ScBi$_3$Sb$_2$Te$_9$ (space group P3m1, trigonal) by vdW-DF-C09 → computed width of the largest electronic gap close to E$_F$ 0.432 eV, computed energy gap between occupied and unoccupied states 0.432 eV
In$_3$GaAl$_3$As$_7$ (space group Imm2, orthorhombic), neutral As vacancy (site 6 of 7), 28-atom cell by DFT-HSE06 → computed width of the largest electronic gap close to E$_F$ 0.666 eV, computed energy gap between occupied and unoccupied states 0.000 eV
BeZnI$_4$ (space group C2, monoclinic), Te substitutional on I, 1 in 24 by HISS (remark: doubtful) → computed width of the largest electronic gap close to E$_F$ 2.190 eV
BaCu2GeS4 (space group P3121), O substituting for S (site 1 of 2), 1 in 36 by DFT-HSE06 → computed width of the largest electronic gap close to E$_F$ 2.366 eV, computed energy gap between occupied and unoccupied states 2.366 eV [experiment: undoped BaCu2GeS4 (P3121): band gap 2.49 eV (UV-vis diffuse reflectance)]
Mg$_4$Pb$_4$S$_7$Se (space group C2/m, monoclinic), neutral Pb vacancy (site 2 of 2), 32-atom cell by mTASK → computed width of the largest electronic gap close to E$_F$ 2.010 eV, computed energy gap between occupied and unoccupied states 0.000 eV
Ca$_3$MnN$_3$ (space group Cmcm, orthorhombic) by DFT-r2SCAN → computed width of the largest electronic gap close to E$_F$ 0.451 eV, computed energy gap between occupied and unoccupied states 0.451 eV
Ga$_3$P$_2$As (space group P3m1, trigonal), Ge substitutional on Ga (site 4 of 6), 1 in 18 by DFT-HSE06 → computed width of the largest electronic gap close to E$_F$ 0.924 eV, computed energy gap between occupied and unoccupied states 0.000 eV, largest atomic spin magnetic moment 0.119 μB
SnGe$_4$Te$_5$ (space group Cm, monoclinic) by LAK → computed width of the largest electronic gap close to E$_F$ 0.220 eV, computed energy gap between occupied and unoccupied states 0.220 eV
Pb$_7$SnS$_8$ (space group P4/mmm, tetragonal) by DFT-HSE06 → computed width of the largest electronic gap close to E$_F$ 0.311 eV, computed energy gap between occupied and unoccupied states 0.311 eV
RbYTl$_2$Cl$_6$ (space group R3, rhombohedral) by DFT-HSE06 → computed width of the largest electronic gap close to E$_F$ 5.431 eV, computed energy gap between occupied and unoccupied states 5.431 eV
Ba$_2$AlTaO$_6$ (space group Fm$\bar{3}$m, cubic), neutral Ta-on-Al antisite defect, 40-atom cell by DFT-HSE06 → computed width of the largest electronic gap close to E$_F$ 3.796 eV, computed energy gap between occupied and unoccupied states 0.000 eV
Cd3Zn4S7 (space group Cm), neutral S interstitial, 28-atom cell by DFT-HSE06 → computed width of the largest electronic gap close to E$_F$ 2.546 eV, computed energy gap between occupied and unoccupied states 2.546 eV